DFT results

DFT (LDA) gives half-Heusler TiPtGe (+1% uniaxial deformation along [001]) (remark: without LO-TO splitting) a highest zone-center phonon of 252 cm⁻¹.
DFT (PBEsol) gives CrVO4-type GaPO₄ a computed band gap of 3.21 eV. As measured, GaPO4 (P3121) has a band gap of 7.1 eV.